r2SCAN+rVV10 gives Hf<sub>6</sub>AlP<sub>2</sub> (space group P4/ncc) a density of 11.73 g/cm³, an energy above competing phases of -26 meV/atom, a cohesive energy of 6.56 eV/atom and a states at Fermi level of 0.23 per eV per atom.
r2SCAN gives TaMnSi2 (space group Cmmm) a largest atomic moment of 1.93 μB, a magnetisation of 0.00 T, a size of the spin polarisation at Fermi level of 0.00 % and a lead of parallel spins over the best other order of -10 meV per magnetic atom.
r2SCAN+U predicts that CuVF<sub>4</sub> (space group P1) has a formation energy of -2.54 eV/atom.
PBEsol+DMFT at 600 K with a fixed double counting gives CoPt<sub>3</sub> (space group P-6m2) (double counting: fixed, bands: pbesol, kelvin: 600) a magnetic ions' share of the states at the poorer edge of the gap by DMFT, taken as 0 if there is no gap or a wide band sets it of 0.00 % and a mean lasting moment of the Co atoms by DMFT of 1.67 μB.
r2SCAN+rVV10 predicts that Mg2(SO4)S (space group C2/m) has a formation energy of -1.97 eV/atom.
r2SCAN gives zirconium oxide (space group C2/c) a density of 4.45 g/cm³, an energy above competing phases of 166 meV/atom and a cohesive energy of 7.37 eV/atom. In experiments on ZrO2 (phase not stated), the density is 6.1 g/cm³ (ceramic, hot isostatically pressed) and the cohesive energy is 7.573 eV per atom (heats of formation).
r2SCAN predicts that ZnMnN<sub>2</sub> (space group P1) has a bulk modulus of 165 GPa.
r2SCAN predicts that Zr<sub>4</sub>Ru (space group I4/m) has a shear modulus of 49 GPa and a Young's modulus of 127 GPa.
r2SCAN gives Cu<sub>4</sub>FeS<sub>4</sub> (space group I-42m) a formation energy of -0.39 eV/atom.
r2SCAN+rVV10 predicts that Bi4As2S3 (space group P-3m1) has a volume of 26.4 Å³/atom.
r2SCAN predicts that FeThN<sub>2</sub> (space group P4/mmm) has a density of 10.17 g/cm³, an energy above competing phases of 1 meV/atom, a cohesive energy of 6.20 eV/atom and a states at Fermi level of 0.39 per eV per atom.
HSE06 predicts that LaBiOS2 (space group P4/nmm) has a calculated least direct gap of 1.24 eV. As measured, it has a band gap of 1.0 eV (tetragonal layered, CeOBiS2 type, powder, diffuse reflectance).